First-principles data

CoAg₂Cu in Ama2, no. 40; DFT-PBEsol; V/N 13.9 A^3/atom
HfWO4 in Cmmm; DFT-PBEsol; V/N 11.9 A^3/atom
Fe2PtNi in Pmmm; EAM (force field); V/N 11.8 A^3/atom
MgHg₂S₂Se in P3m1, no. 156; DFT-PBE; V/N 26.9 A^3/atom
Ag3AuHg4Te4I4 in Pm; PET-OMAD-S (machine-learned potential); V/N 33.2 A^3/atom
Zn₅CdW₂N₈ in P1, no. 1; DFT (r2SCAN); V/N 12.7 A^3/atom
rhombohedral bismuth triselenide; PBE+D3(BJ); V/N 28.1 A^3/atom; vs experimental value: volume = 28.38 Å³/atom (diffraction)
SnGeSi₆C₈ in Cm, no. 8; GFN1-xTB (tight binding); V/N 11.6 A^3/atom
ScGaAlN₃ in Imm2, no. 44; DFT-PBEsol; V/N 9.7 A^3/atom
NiPt₂Pd₃Si₃ in Amm2, no. 38; PET-OMat-S (machine-learned potential); V/N 14.0 A^3/atom
Li₄Fe₄P₂SbAs in I4mm, no. 107; DFT-PBEsol; V/N 14.4 A^3/atom
SmScCo4 in F-43m; MACE-MPA-0 (machine-learned potential); V/N 14.8 A^3/atom
B2 cobalt monoaluminide; DFT (r2SCAN); V/N 11.3 A^3/atom
AlGaAs₂ in P3m1, no. 156; GFN1-xTB (tight binding); V/N 22.8 A^3/atom
CoNiB₂ in Pmn2₁, no. 31; DFT-PBEsol; V/N 7.7 A^3/atom
In₃GaN₄ in P3m1, no. 156; DFT-PBEsol; V/N 14.4 A^3/atom
Ag₉Ga₂Sn in P3̄m1, no. 164; PET-MAD-S 1.6 (machine-learned potential); V/N 17.7 A^3/atom
Ge₃Si in Cm, no. 8; DFT (r2SCAN); V/N 22.0 A^3/atom
Ta3Nb2VN6 in P321; DFT-PBEsol; V/N 11.0 A^3/atom
Au3Mg2 in P-3m1; DFT-PBEsol; V/N 19.6 A^3/atom
MgCdCuO3 in Cm; MACE-MPA-0 (machine-learned potential); V/N 13.5 A^3/atom
Mg2HgZnTe4 in R3m; DFT-PBE; V/N 33.8 A^3/atom
Si₂CGe in P3m1, no. 156; PET-OMat-S (machine-learned potential); V/N 15.3 A^3/atom
antifluorite potassium monoxide; r2SCAN+D3(BJ)-ATM; V/N 21.1 A^3/atom; vs experimental value: volume = 22.22 Å³/atom (diffraction)